Computed values

Within rev-vdW-DF2, zinc-blende indium antimonide in F-43m, cubic is found to have a C33 of 55.5 GPa, a C44 of 25.5 GPa and a C66 of 25.5 GPa. Experimentally, it has a C44 of 30.2 GPa (ZnS type, single crystal, adiabatic).
cubic Laves phase cerium dialuminide was studied in optB86b-vdW, where its E_f equals -0.5 eV per atom. Measurements on it find a formation enthalpy of -150 kJ/mol (give or take 0.021, at 300 K, by direct isoperibol calorimetry).
Ba9SrTi10O30 in P4, tetragonal was studied in PBE+D3, where its optical permittivity ε_opt equals 6.05.
Within r2SCAN+D3, Ti2GaN in P63/mmc, hexagonal is found to have an a-axis lattice constant of 2.982 Å and a c lattice constant of 13.182 Å. In experiments on it, a = 3 Å (hexagonal).
DyCuGe in P63mc, hexagonal was studied in vdW-DF3-opt2, where its volume equals 18 Å3/atom.
Within MS2, trirutile-type nickel tantalate (remark: in its own antiferromagnetic order) is found to have a net magnetization of 0.0 μB/atom.
Within PET-OMATPES (a learned potential that was trained on r2SCAN), at its own relaxed structure and not DFT's, TaNi3 in P21/m is found to have an E_f of -0.3 eV per atom.
gamma-CuBr in F-43m was studied in rVV10, where its E_f equals -0.2 eV per atom. Experimentally, it has a formation enthalpy of -105 kJ/mol (cubic).